DFT results

Tl2S (R3) | MS2 | unit-cell edge length a 12.220 Å | c lattice constant 18.012 Å [experiment: a = 12.12, c = 18.175 Å (X-ray diffraction)]
Heusler Co2MnSi | r2SCAN meta-GGA | spin moment at the Mn site 3.09 μ_B [experiment: ordered moment 3.6 μB (L21, for Mn)]
zinc gallium oxide spinel | vdW-DF-cx | computed band gap E_g 2.51 eV
TiMn2 Laves phase | HSE06 hybrid DFT | spin moment at the Ti site 1.09 μ_B | spin moment at the Mn site 4.00 μ_B
thenardite-type cadmium orthosilicate | vdW-DF-cx | computed minimum direct band gap 1.72 eV
CsCdAuS2 (Cmme) | LAK | unit-cell edge length a 6.843 Å | lattice constant b 14.166 Å | c lattice constant 6.212 Å [experiment: a = 6.583, b = 14.055, c = 6.037 Å (diffraction, on the paper's own axes)]
zirconium disilicide (Cmcm) | HSE06+D3 | B_0 149 GPa
rock-salt europous oxide | r2SCAN0 | computed band gap E_g 1.19 eV [experiment: optical gap 1.11 eV (298 K, optical absorption)]
GGG garnet | PBE0 | unit-cell edge length a 12.379 Å [experiment: a = 12.383 Å (cubic, single crystal)]
rock-salt lanthanum monosulphide | revPBE (remark: without LO-TO splitting) | ω_max(Γ) 244 1/cm
BiMg2VO6 (Pnma) | r2SCAN+D3 | static k value 12.2
AlVTe2O8 (P21/c) | revTPSS | ΔH_f -1.82 eV/atom